Compound & Space group & Case & Functional & Remark & Result & measured \\
\hline
CaSbAsO6 & P312 & - & GGA-PBEsol & - & cell volume per atom 12 Å^3/atom & - \\
Mn$_{2}$AlB$_{2}$ MAB phase & No. 65 & - & r²SCAN & - & unit-cell parameter a 2.872 angstrom; unit-cell edge length b 11.01 angstrom; lattice parameter c 2.812 angstrom; mass per unit volume 5.917 g/cm3; average distance from each atom to its closest neighbor 1.994 angstrom; Mn–neighbour distance averaged over the 6 closest atoms 2.130 angstrom & a = 2.919, b = 11.06, c = 2.901 Å (orthorhombic Fe2AlB2-type MAB phase, ceramic, XRD Rietveld refinement, on the paper's own axes) \\
AlBAsSb & R3m & neutral B-on-Al antisite, 28-atom cell, from the pure elements & PET-OMat-S (machine-learned potential) & - & formation enthalpy 1.3 eV & - \\
NaSb$_{3}$F$_{10}$ & No. 173 & neutral fluorine monovacancy (site 2 of 4), 28-atom supercell & WC & - & cell spin magnetic moment 1 μ_B; maximum local spin moment 0.777 μ_B & - \\
Cs$_{2}$LiCl$_{3}$ & No. 63 & (110) face, slab thickness = 8.4 Å & GGA-PBE & - & EA 1.0 eV & - \\
CdZn3Te4 & Pm & Al substituting for Zn (site 3 of 3), 8.33% Al & r²SCAN & - & unit-cell parameter a 7.205 angstrom; unit-cell edge length b 4.405 angstrom; lattice parameter c 7.699 angstrom; mean dopant–neighbour distance over the 4 closest atoms 2.671 angstrom; ΔV/V (per-atom volumes) 1.238 % & - \\
zinc-blende AlP & - & (110) face, slab thickness = 3.9 Å & GGA-PBE & - & ionization potential (IP) 5.9 eV & - \\
ordered Ta$_{0.5}$Nb$_{0.5}$Ru & No. 123 & (110) face, slab thickness = 8.6 Å & r²SCAN & - & workfunction 4.7 eV & - \\
ZnSiN$_{2}$ & No. 160 & (11$\bar{2}$0) face, slab thickness = 7.7 Å & PET-OMat-S (machine-learned potential) & - & surface formation energy 1.1 J/m2 & - \\
MoGeSi & No. 107 & (100) face, slab thickness = 11.4 Å & LDA & - & workfunction 5.0 eV & - \\
NaLiSe & No. 216 & - & PET-OMat-S (machine-learned potential) & - & cell volume per atom 23 Å^3/atom & - \\
Ga$_{6}$P$_{2}$As$_{3}$Sb & No. 8 & - & GGA-PBEsol & - & cell volume per atom 23 Å^3/atom & - \\
TiRh & No. 166 & - & AM05 & - & electronic density of states near the Fermi level (within about 0.2 eV) 1.002 states/eV per atom; mean Fermi velocity ⟨v$_{F}$⟩ 4.195 10⁵ m/s & - \\
Pt$_{4}$Ag & No. 2 & - & GGA-PBEsol & - & computed VBM–CBM gap 0.0 eV & - \\
ordered K$_{0.5}$Na$_{0.5}$TaO$_{3}$ & No. 123 & tungsten substituting for tantalum, 1 out of 6 & GGA-PBE & - & unit-cell parameter a 3.995 angstrom; lattice parameter c 7.982 angstrom; mean dopant–neighbour distance over the 6 closest atoms 1.960 angstrom; ΔV/V (per-atom volumes) -0.786 % & - \\
NaH & No. 139 & ε$_{biaxial}$ = +1%, strain plane (001) & GGA-PBE & - & computed largest eigenvalue gap in the neighborhood of the Fermi level 3.737 eV; computed highest occupied to lowest unoccupied eigenvalue gap 3.737 eV & - \\
Mn$_{2}$ZnAl & No. 123 & - & PET-OMat-S (machine-learned potential) & - & arithmetic mean of the Voigt and Reuss shear moduli 82.25 GPa; Young's modulus E in the Hill approximation 194.9 GPa; elastic tensor component C$_{11}$ 218.3 GPa; elastic tensor component C$_{12}$ 39.79 GPa; elastic tensor component C$_{13}$ 65.17 GPa; elastic tensor component C$_{33}$ 155.1 GPa & - \\
ordered Cd$_{0.5}$Hg$_{0.5}$S$_{0.5}$Se$_{0.5}$ & No. 156 & (11$\bar{2}$0) face, slab thickness = 8.5 Å & LDA & - & ionization potential (IP) 6.0 eV & - \\
YGaAl$_{4}$N$_{6}$ & No. 8 & lead substituting for aluminum (site 2 of 4), 1 out of 8 & GGA-PBE & - & substitutional energy 5.1 eV & - \\
TaWTe$_{2}$S$_{2}$ & - & freestanding sheet & GGA-PBEsol & - & workfunction 4.9 eV & - \\
alpha-MgH$_{2}$ & No. 136 & - & r²SCAN & - & cell volume per atom 10 Å^3/atom & volume = 10.27 Å³/atom (diffraction) \\
ordered Sn$_{0.25}$Ge$_{0.75}$Se$_{0.5}$Te$_{0.5}$ & No. 6 & neutral tin-on-tellurium antisite (6-fold site), pure-element reservoirs, 32-atom supercell & r²SCAN & - & formation enthalpy 1.5 eV & - \\
YAuSn & No. 186 & (10$\bar{1}$0) face, slab thickness = 8.2 Å & GGA-PBE & - & surface formation energy 1.2 J/m2 & - \\
As$_{2}$S$_{3}$ & No. 12 & neutral sulfur monovacancy (site 3 of 3), As-rich limit, 30-atom supercell & LAK & doubtful: it includes the strain energy of another functional's geometry & formation enthalpy 0.7 eV & - \\